Computed values

When CuSiP2 in I-42d, #122 (-1.2% biaxial strain in the (001) plane) is calculated with GGA-PBE, the calculated electronic band gap is 0.0 eV.
We ran r²SCAN on Pb2CuTeO6 in I4/m, #87 (+2% biaxial strain in the (001) plane) and found that its hole effective mass (harmonic mean over directions) is 1.327 m_e, its largest local spin magnetic moment μ_spin is 0.693 μB, its strain-induced change in total energy is 5.948 meV/atom and its direction-averaged in-plane stress σ_ip (positive for tension) is 3.560 GPa.
We ran SevenNet-0 (machine-learned potential) on rock-salt ScAs in Fm-3m and found that its volume is 21 Å³ per atom. Experiment gives it a volume of 20.39 Å³/atom (diffraction).
We ran GGA-PBEsol on CsCl-type PdMg in Pm-3m and found that its bulk elastic modulus is 105 GPa.
When ordered Cd0.5Zn0.5O in P-4m2, #115 (+1.5% uniaxial strain along [100], other dimensions held) is calculated with GGA-PBEsol (remark: without LO-TO splitting), the highest phonon wavenumber at q = 0 (without LO–TO splitting) is 484 1/cm.
We ran GGA-PBE on TaV3O8 in Pmmm, #47 (on the lattice of TaNb3O8) and found that its net magnetization is 0.3 μ_B/atom.
When rutile titania in P4_2/mnm, #136 is calculated with GGA-PBE, the ΔH_f is -3.0 eV per atom. When TiO2 (P42/mnm) is measured, the formation enthalpy is -944 kJ/mol, or -3.261 eV/atom (rutile, 298 K).
When CuSbF4 in R-3m, #166 is calculated with r²SCAN, the ΔH_f is -1.8 eV per atom.
When LiMgAlF6 in P-31c, #163 is calculated with SevenNet-0 (machine-learned potential), the lowest Γ-point phonon frequency excluding acoustic modes (imaginary reported as negative) is 124.5 1/cm.
When LiAu3 in I4/mmm, #139 (+0.75% biaxial strain in the (001) plane) is calculated with WC, the electronic DOS in a window of about ±0.2 eV centered on the Fermi energy is 0.235 states/eV per atom, the ⟨v_F⟩ is 11.04 10⁵ m/s, the strain-induced change in total energy is 0.768 meV/atom and the direction-averaged in-plane stress σ_ip (positive for tension) is 0.879 GPa.
When Mo2S2SeTe in P3m1 (-1% biaxial strain in the (0001) plane) is calculated with rev-vdW-DF2, the volume is 20 Å³ per atom.
We ran GGA-PBE on In2SbCl in R-3m, #166 and found that its electronic DOS in a window of about ±0.2 eV centered on the Fermi energy is 0.475 states/eV per atom and its ⟨v_F⟩ is 5.115 10⁵ m/s.